Computed values

Formula & Symmetry & Case & Functional & Remark & Result & observed \\
\hline
NiO & R-3m & - & rigid-ion Morse (force field) & - & K_0 193 GPa & bulk modulus = 173.7 GPa (298 K, Voigt-Reuss-Hill average of measured pseudocubic elastic constants) \\
GeSi2O6 & C2 & (001) biaxial strain, ε = +2% & HSE06@PBE & - & computed minimum direct band gap 6.621 eV & - \\
CdS & Fm-3m & lattice parameters set to CaS values & rSCAN & - & computed band-gap energy 0.7 eV & unstrained CdS (P63mc): band gap = 2.4 eV (bulk) \\
ordered Ta2.5Nb2.5Ge3 & Cm & under +1.2% shear between [010] and [100] & PBEsol & - & D(E) averaged from about 0.4 eV below to about 0.4 eV above E_F 0.398 states/eV per atom; strain energy per atom 1.037 meV per atom; σ_shear 1.682 GPa & - \\
RuNiGeSi & Pm & -3% biaxial strain in the (001) plane, other dimensions held & PBE & - & mean distance to the closest neighbouring atom 2.337 angstrom; distance from silicon to the closest atom in its first coordination shell 2.299 angstrom; first-shell Si bond distance (max.) 2.628 angstrom & - \\
ZrMoS4 & P-6m2 & -0.75% uniaxial strain along [11-20] & PBE+D3(BJ) & doubtful & D(E) averaged from about 0.2 eV below to about 0.2 eV above E_F 0.165 states/eV per atom & - \\
SiPN3 & Amm2 & - & PBE & doubtful & heat of formation -0.6 eV/atom & - \\
4H-Ge & P6_3/mmc & (0001) biaxial strain, ε = +1% & BLYP & - & strain energy per atom 1.863 meV per atom; mean in-plane normal stress in the tension-positive convention 1.141 GPa & - \\
HfMoN & I-4m2 & - & r2SCAN & - & V/N 13 Å3/atom & - \\
PtNi3Ge4 & P4/mmm & - & PET-OMat-S (machine-learned potential) & without LO-TO splitting & highest Γ-point phonon frequency 201 cm-1 & - \\
Co5Pd3Si2Ge2 & Pmm2 & - & PET-OMat-S (machine-learned potential) & without LO-TO splitting & highest Γ-point phonon frequency 434 cm-1 & - \\
InNiSb2 & P-4m2 & - & rSCAN & - & D(E) averaged from about 0.2 eV below to about 0.2 eV above E_F 0.425 states/eV per atom; average Fermi velocity 5.513 10⁵ m/s & - \\